{"formula": "PtTa3", "sg": "Pm-3n", "xc": "r2SCAN+rVV10", "average volume per atom [Å3/atom]": 17.2}
{"formula": "Li4NaCsAsP", "sg": "Pmm2", "xc": "r2SCAN meta-GGA", "average volume per atom [Å3/atom]": 23.4}
{"formula": "AlZr3C", "sg": "Pm-3m", "xc": "r2SCAN meta-GGA", "average volume per atom [Å3/atom]": 18.4}
{"formula": "W3VCN3", "sg": "Pmm2", "xc": "PET-OMat-S (machine-learned potential)", "average volume per atom [Å3/atom]": 10.0}
{"formula": "GaInSb2", "sg": "R3m", "xc": "PET-OMAD-S (machine-learned potential)", "average volume per atom [Å3/atom]": 31.6}
{"formula": "NiPtIrTa", "sg": "Pmmm", "xc": "MACE-MPA-0 (machine-learned potential)", "average volume per atom [Å3/atom]": 14.5}
{"formula": "Cd7S4Se3", "sg": "R3m", "xc": "r2SCAN meta-GGA", "average volume per atom [Å3/atom]": 26.8}
{"formula": "InRu2Ta", "sg": "Fm-3m", "xc": "DFT-LDA", "average volume per atom [Å3/atom]": 15.4}
{"formula": "Ag3Al", "sg": "P63/mmc", "xc": "MS0", "average volume per atom [Å3/atom]": 16.3}
{"formula": "Al3TaTi2", "sg": "P2/m", "xc": "AM05", "average volume per atom [Å3/atom]": 15.9}
{"formula": "RhCu2Al", "sg": "P4/mmm", "xc": "MS-B86bl", "average volume per atom [Å3/atom]": 12.6}
{"formula": "ZrW2AlC2", "sg": "P63/mmc", "xc": "BEEF-vdW", "average volume per atom [Å3/atom]": 13.2}
{"formula": "Zn2Cd3Se2Te3", "sg": "Imm2", "case": "ε_biax = -2% in the (010) plane", "xc": "DFT-LDA", "average volume per atom [Å3/atom]": 27.9}
{"formula": "In2ScLuN4", "sg": "Cmmm", "xc": "HSE06 hybrid DFT", "average volume per atom [Å3/atom]": 12.5}
{"formula": "InTa3", "sg": "P4/mmm", "case": "ε_biax = -2.4% in the (100) plane", "xc": "HSE06 hybrid DFT", "average volume per atom [Å3/atom]": 18.3}
{"formula": "TiZr2HfN2", "sg": "Pm", "xc": "SevenNet-l3i5 (machine-learned potential)", "average volume per atom [Å3/atom]": 15.2}
{"formula": "Pb2SrCs2Se4", "sg": "C2/m", "xc": "optPBE-vdW", "average volume per atom [Å3/atom]": 37.8}
{"formula": "GaLaSi", "sg": "C2/m", "xc": "HSE06 hybrid DFT", "average volume per atom [Å3/atom]": 22.1}
{"formula": "AgLaTe", "sg": "P4/nmm", "case": "[100] axis strained uniaxially by -1.5%", "xc": "PET-MAD-S 1.6 (machine-learned potential)", "average volume per atom [Å3/atom]": 30.0}
{"formula": "Ba3SiSe2S2O", "sg": "Cm", "xc": "r2SCAN+D3(BJ)-ATM", "average volume per atom [Å3/atom]": 29.0}
{"formula": "HfSnPtSe3S3", "sg": "P1", "xc": "BEEF-vdW", "average volume per atom [Å3/atom]": 26.1}
{"formula": "Ge3As4", "sg": "I-43d", "xc": "DFT (PBEsol)", "average volume per atom [Å3/atom]": 22.3}
{"formula": "WZr3C4", "sg": "Amm2", "xc": "r2SCAN meta-GGA", "average volume per atom [Å3/atom]": 15.4}
{"formula": "MoNbZr2N4", "sg": "Pmm2", "xc": "r2SCAN meta-GGA", "average volume per atom [Å3/atom]": 11.1}
{"formula": "AgNS3", "sg": "R3m", "xc": "PET-OMat-S (machine-learned potential)", "average volume per atom [Å3/atom]": 19.4}
{"formula": "PbHg3Te4", "sg": "P-43m", "xc": "revTPSS", "average volume per atom [Å3/atom]": 38.7}
{"formula": "BiInRb2I6", "sg": "R3", "case": "1 GPa", "xc": "PET-OMAD-S (machine-learned potential)", "remark": "doubtful", "average volume per atom [Å3/atom]": 42.4}
{"formula": "In2P3N5", "sg": "I-4m2", "case": "at 2 GPa", "xc": "HSE06 hybrid DFT", "average volume per atom [Å3/atom]": 12.3}
{"formula": "CaZrF6", "sg": "C2/m", "xc": "DFT (PBEsol)", "average volume per atom [Å3/atom]": 19.3}
{"formula": "CaAuSb", "sg": "Amm2", "xc": "HSE06 hybrid DFT", "average volume per atom [Å3/atom]": 26.4, "experiment": "CaAuSb (P63/mmc): volume = 23.85 Å³/atom (diffraction)"}
{"formula": "Cu3Ba2Se5", "sg": "Cmmm", "xc": "DFT (PBEsol)", "average volume per atom [Å3/atom]": 26.2}
{"formula": "Ge2Y2S5", "sg": "P-3m1", "xc": "BEEF-vdW", "average volume per atom [Å3/atom]": 24.3}